Computed values

Compound, Symmetry, Case, Method, Remark, Result, measured
SrFeRhP2, I-4m2, -, MACE-MPA-0 (machine-learned potential), without LO-TO splitting, ω_max(Γ) 319 cm^-1, -
SrCa3Rh, Pm-3m, -, PET-OMAD-S (machine-learned potential), -, ΔHf -0.2 eV atom⁻¹, -
monoclinic barium tin oxide (BaSn2O3), C2/c, applied [001]–[010] shear of +1.5%, r2SCAN, -, "computed direct gap Eg,dir 1.835 eV", -
marcasite FeTe2, Pnnm, -, r2SCAN, -, bulk modulus K 98 GPa, -
tetragonal V-Ir-Au compound V4IrAu, P4/mmm, -, PBEsol, -, ΔHf -0.1 eV atom⁻¹, -
cubic gallium monoarsenide, -, +2.4% axial strain in the [111] direction, SG4, without LO-TO splitting, ω_max(Γ) 262 cm^-1, unstrained GaAs (F-43m): highest zone-centre phonon = 268.2 cm⁻¹ (far-infrared ellipsometry)
orthorhombic Al4GaN3O3, Pmm2, -, vdW-DF-cx, -, volume per atom 12 Å³ per atom, -
Ni2CuSn, I4/mmm, +2% biaxial strain in the (001) plane, r2SCAN, -, volume per atom 13 Å³ per atom, unstrained Ni2CuSn (Fm-3m): volume = 13.05 Å³/atom (diffraction)
rhombohedral SrCaNCl, R-3m, -, HSE06, -, lowest Γ-point phonon frequency excluding acoustic modes (imaginary reported as negative) 51.26 cm^-1, -
triclinic zinc mercury tungsten oxide (Zn3HgW2O8), P1, +2.4% axial strain in the [001] direction, r2SCAN, -, "E_strained − E_unstrained 1.258 meV atom⁻¹; σ (uniaxial, tension positive) 1.173 GPa", -
tetragonal SrAgSeCl, P4/nmm, -, r2SCAN, -, lowest Γ-point phonon frequency excluding acoustic modes (imaginary reported as negative) 35.04 cm^-1; average ε∞ 5.476; zero-frequency electronic refractive index (directional average) 2.340, -
tetragonal lithium cadmium iodide (Li2CdI4), P-42m, "+2.4% (001) biaxial strain, out-of-plane dimension fixed", B1WC, -, computed VBM–CBM gap 3.6 eV, -
tetragonal beryllium tin antimonide (BeSnSb2), I-42d, -, r2SCAN, -, "mass density 5.454 g/cm^3; mean nearest-neighbour distance 2.561 Å; cell parameter a 6.084 Å; c-axis lattice parameter 12.21 Å; ⟨dNN⟩ (Sb site, 2-fold coordination) 2.471 Å", -
tetragonal Au-Cu-Ga compound Au4Cu2Ga, I4/mmm, -, HSEsol, -, computed VBM–CBM gap 0.0 eV, -
cubic SrMgAlNbO6, F-43m, -, DD-RSH-CAM, -, computed VBM–CBM gap 4.4 eV, -
tetragonal magnesium zinc oxide (Mg4ZnO5), I4/m, +0.5% (100) biaxial strain, PBEsol, -, E_strained − E_unstrained 0.391 meV atom⁻¹; mean biaxial stress (tension positive) 1.593 GPa, -
hexagonal Y-Ni-Cu-Al compound Y3Ni2CuAl3, P-62m, -, MACE-MPA-0 (machine-learned potential), -, elastic modulus C44 62.18 GPa; Poisson's ratio (Hill) 0.286; isotropic aggregate VP 5.142 km s⁻¹; transverse elastic wave velocity in the polycrystal 2.816 km s⁻¹; Debye temperature (elastic) 353.0 K, -
tetragonal calcium tantalum oxide (Ca2TaO4), I4/mmm, under 2 GPa pressure, PBEsol, without LO-TO splitting, ω_max(Γ) 714 cm^-1, -
orthorhombic barium zinc oxide (Ba2ZnO3), Immm, -, HSE06, -, volume per atom 18 Å³ per atom, Ba2ZnO3 (C2/c): volume = 17.36 Å³/atom (diffraction)
rhombohedral Ga7As4Sb3, R3m, -, PBEsol, -, volume per atom 25 Å³ per atom, -
tetragonal Mo-W compound MoW3, P4/mmm, -, PBEsol, -, volume per atom 16 Å³ per atom, -
magnesium aluminium oxide spinel, Fd-3m, -, PBEsol, without LO-TO splitting, ω_max(Γ) 746 cm^-1, "highest zone-centre phonon = 768 cm⁻¹ (cubic spinel, single crystal, confocal Raman)"
monoclinic HfPtSSe3, Pm, -, r2SCAN+D3(BJ), -, harmonic mean of the directional hole effective masses 0.554 m_e, -
trigonal Ba-Ni-Pt compound Ba2NiPt2, P-3m1, -, PBEsol, -, bulk modulus K 26 GPa, -